DFT results

Calculations on Y3InO (yttrium indium oxide) (space group Pm-3m) with HISS yield a calculated band gap of 0.00 eV.
With HSE06, we obtain for SrTiNiAs2 (strontium titanium nickel arsenide) (space group I-4m2) (remark: doubtful) a calculated band gap of 0.47 eV.
With HSEsol, we obtain for intermetallic SrCaZnGa (space group F-43m) a calculated band gap of 0.00 eV.
Calculations on Ti2GeSi3 (space group P4/nmm) with HSE06 yield a calculated band gap of 0.00 eV.
Calculations on Pt2AsP3 (space group P21) with LDA yield a calculated band gap of 0.67 eV.
Calculations on InNi2Si2 (indium nickel silicide) (space group I4/mmm) (at the lattice parameters of MgNi2Si2) with HSE06 yield a calculated band gap of 0.00 eV.
With HSE06, we obtain for Na2TlPO4 (space group I-42m) a calculated band gap of 4.75 eV.
With GAM, we obtain for Ba3NiO4 (space group I4/mmm) a calculated band gap of 1.02 eV.
Calculations on Li2AlGaS3Se (space group P1) with DSH yield a calculated band gap of 5.13 eV.
As measured, Ga2S3 (monoclinic, Cc) has a band gap of 3.05 eV (single crystal, 300 K, thermoreflectance). Calculations on gallium sesquisulfide (space group Cm) with r2SCAN yield a calculated band gap of 1.92 eV.
Calculations on InGaTlSb3 (indium gallium thallium antimonide) (space group Cc) with HISS (remark: doubtful: the result may have an error that comes from the set-up or the analysis) yield a calculated band gap of 0.28 eV.
With evGW0@r²SCAN, we obtain for CaMgBiBr (space group R-3m) (on the lattice of CaMgBiI) a calculated band gap of 2.29 eV.
With rev-vdW-DF2, we obtain for intermetallic Ti2Rh2Co3Ni (space group Fmmm) (-1.2% uniaxial deformation along [001]) a calculated band gap of 0.00 eV.
With HSE06, we obtain for AgCuIn2S4 (silver copper indium sulfide) (space group I-4) a calculated band gap of 1.32 eV.
Calculations on intermetallic MgAgPdZn (space group F-43m) (at the lattice parameters of MgRhPdZn) with HSE06 yield a calculated band gap of 0.00 eV.
In experiments on GeTe (R3m), the optical gap is 0.8 eV (crystalline, approximate absorption edge, probably Burstein-shifted above the true gap). Calculations on cubic germanium monotelluride with HISS yield a calculated band gap of 0.78 eV.